{"compound": "MgSn₂O₅", "space_group": "Cmcm", "method": "Boltzmann equation in r²SCAN+rVV10", "share of the lattice thermal conductivity that is tunnelling between modes at 300 K by the Boltzmann equation in r2SCAN [%]": 3.20, "ratio of the best direction's lattice thermal conductivity to the worst's at 300 K by the Boltzmann equation in r2SCAN": 1.17, "lattice thermal conductivity in its worst direction at 300 K by the Boltzmann equation in r2SCAN [W/(m K)]": 9.87, "mean width of the phonons, as a share of their frequency, at 300 K by the Boltzmann equation in r2SCAN [%]": 2.25, "mean lattice thermal conductivity in r2SCAN with dispersion forces at 300 K [W/(m K)]": 10.85}
{"compound": "Co₂O₃", "space_group": "Pbcn", "method": "Boltzmann equation in r²SCAN", "share of the lattice thermal conductivity that is tunnelling between modes at 300 K by the Boltzmann equation in r2SCAN [%]": 1.00, "ratio of the best direction's lattice thermal conductivity to the worst's at 300 K by the Boltzmann equation in r2SCAN": 1.31, "lattice thermal conductivity in its worst direction at 300 K by the Boltzmann equation in r2SCAN [W/(m K)]": 49.47, "mean width of the phonons, as a share of their frequency, at 300 K by the Boltzmann equation in r2SCAN [%]": 0.40, "mean lattice thermal conductivity at 300 K by the Boltzmann equation in r2SCAN [W/(m K)]": 58.67, "mean lattice thermal conductivity in r2SCAN at 300 K in grains of 20 nm [W/(m K)]": 12.52}
{"compound": "NaGaP", "space_group": "C2/m", "method": "Boltzmann equation in r²SCAN", "share of the lattice thermal conductivity that is tunnelling between modes at 300 K by the Boltzmann equation in r2SCAN [%]": 2.84, "ratio of the best direction's lattice thermal conductivity to the worst's at 300 K by the Boltzmann equation in r2SCAN": 2.55, "lattice thermal conductivity in its worst direction at 300 K by the Boltzmann equation in r2SCAN [W/(m K)]": 2.84, "mean width of the phonons, as a share of their frequency, at 300 K by the Boltzmann equation in r2SCAN [%]": 2.48, "mean lattice thermal conductivity in r2SCAN at 300 K [W/(m K)]": 5.5}
{"compound": "CdI2-type SnSe₂", "method": "Boltzmann equation in r²SCAN+rVV10", "share of the lattice thermal conductivity that is tunnelling between modes at 300 K by the Boltzmann equation in r2SCAN [%]": 1.07, "ratio of the best direction's lattice thermal conductivity to the worst's at 300 K by the Boltzmann equation in r2SCAN": 6.47, "lattice thermal conductivity in r2SCAN with dispersion forces at 300 K in the worst direction [W/(m K)]": 1.497, "mean width of the phonons, as a share of their frequency, in r2SCAN with dispersion forces at 300 K [%]": 1.5, "mean lattice thermal conductivity at 300 K by the Boltzmann equation in r2SCAN [W/(m K)]": 6.95, "lab value": "thermal conductivity 0.9 W/(m K) (single crystal, along c, 300 K, laser flash)"}
{"compound": "La3GaO6", "space_group": "Cmc21", "method": "Boltzmann equation in r²SCAN", "share of the lattice thermal conductivity that is tunnelling between modes at 300 K by the Boltzmann equation in r2SCAN [%]": 11.73, "ratio of the best direction's lattice thermal conductivity to the worst's at 300 K by the Boltzmann equation in r2SCAN": 1.57, "lattice thermal conductivity in r2SCAN at 300 K in the worst direction [W/(m K)]": 2.51, "mean width of the phonons, as a share of their frequency, at 300 K by the Boltzmann equation in r2SCAN [%]": 2.53, "mean lattice thermal conductivity at 300 K by the Boltzmann equation in r2SCAN [W/(m K)]": 3.17}
{"compound": "MgGa₂Te₂Se₂", "space_group": "C2", "method": "Boltzmann equation in r²SCAN", "share of the lattice thermal conductivity that is tunnelling between modes at 300 K by the Boltzmann equation in r2SCAN [%]": 1.00, "ratio of the best direction's lattice thermal conductivity to the worst's at 300 K by the Boltzmann equation in r2SCAN": 1.35, "lattice thermal conductivity in its worst direction at 300 K by the Boltzmann equation in r2SCAN [W/(m K)]": 4.50, "mean width of the phonons, as a share of their frequency, at 300 K by the Boltzmann equation in r2SCAN [%]": 0.90, "mean lattice thermal conductivity in r2SCAN at 300 K [W/(m K)]": 5.21}
{"compound": "ZrVF₆", "space_group": "Fm3̄m", "method": "Boltzmann equation in r²SCAN", "share of the lattice thermal conductivity that is tunnelling between modes at 300 K by the Boltzmann equation in r2SCAN [%]": 14.00, "mean width of the phonons, as a share of their frequency, at 300 K by the Boltzmann equation in r2SCAN [%]": 6.00}
{"compound": "La₂GaP", "space_group": "Cmcm", "method": "Boltzmann equation in r²SCAN", "share of the lattice thermal conductivity that is tunnelling between modes at 300 K by the Boltzmann equation in r2SCAN [%]": 1.67, "mean width of the phonons, as a share of their frequency, at 300 K by the Boltzmann equation in r2SCAN [%]": 1.46}